At the DFT (PBE) level, SnV$_{3}$Nb$_{3}$Ge (Pmm2) shows a cell volume per atom of 16 A^3/atom. At the PET-OMat-S (machine-learned potential) level, GaB$_{3}$N$_{2}$As$_{2}$ (Pmm2) (remark: doubtful: it includes the strain energy of another functional's geometry) shows a ΔE$_{f}$ of 0.2 eV per atom. According to DFT (PBEsol), Cu$_{2}$Ir (I4/mmm) (-0.5% (110) biaxial strain) (remark: doubtful) has a mean biaxial stress (tension positive) of -1.386 GPa. At the GLLB-SC level, Cd$_{4}$Mg$_{2}$S$_{3}$Se$_{3}$ (P3m1) (under an applied pressure of 4 GPa) shows an electron effective mass m* of 0.20 m₀. At the DFT (PBE) level, TiSiO$_{4}$ (C2) (+2% (001) biaxial strain) (remark: doubtful) shows a directional harmonic mean hole mass ⟨1/m$_{h}$*⟩⁻¹ of 1.786 m₀. At the HSEsol level, Al$_{2}$In$_{3}$ScN$_{6}$ (Cm) shows a computed band gap of 2.3 eV. At the MS2 level, GaAlN$_{2}$ (P3m1) shows an electron effective mass m* of 0.23 m₀. At the rSCAN level, anti-ThCr2Si2-type BiEr$_{2}$O$_{2}$ (under an applied pressure of 4 GPa) shows a spin polarisation in the vicinity of the Fermi level of -94.76 % and a largest local magnetic moment (spin contribution) of 2.771 μB. According to DFT (PBE), La2RuAlO6 (P4/mmm) has a density ρ of 7.033 g/cc, a ⟨d$_{NN}$⟩ of 2.080 Å, an a of 3.902 Å, a unit-cell edge length c of 7.783 Å and an average distance from the Ru site to its 6 nearest neighbors of 1.979 Å. According to WC, a two-dimensional structure of PtSnS$_{4}$ has an ionisation energy of 6.0 eV. At the DFT (PBEsol) level, CsLiI2 (P-3m1) shows a ΔE$_{f}$ of -1.5 eV per atom. According to AM05, cubic perovskite RuBaO$_{3}$ has a cell volume per atom of 13 A^3/atom. Measurements on RuBaO3 (R-3m) find a volume of 13.78 Å³/atom (diffraction).